Simulation summary

DFT-PBEsol gives a (110)-oriented surface of AlTaO4 (aluminum tantalate) [I41md] (film thickness 4.6 Å) an ionization potential of 8.03 eV.
DFT-PBE gives the (11-20) surface of MoRu [P-6m2] (5.5 Å film) a surface energy of 2.65 J/m².
DFT-PBE gives a (11-20)-oriented surface of GaScN2 [R-3m] (film thickness 9.3 Å) an electron affinity of 2.79 eV.
DFT-PBE predicts that GaAlSbAs [I212121] has a mean electron mass of 0.04 electron masses.
HSE06@PBE predicts that MoSSe [Cm] has a computed smallest direct gap of 2.059 eV.
DFT-PBEsol gives a (010)-oriented surface of TiHfN [Cmmm] (film thickness 3.7 Å) a work function of 3.80 eV.
DFT-PBE predicts that the neutral point defect V_Ti in TiZrN2 [R-3m] (32-site supercell, all Δμ = 0 relative to the elemental phases) has a defect formation energy of 3.48 eV.
DFT-PBE predicts that Co (cobalt) [Im-3m] has a volume of 11.0 Å³ per atom. When Co (Fm-3m) is measured, the volume is 11.13 Å³/atom (291 K, diffraction).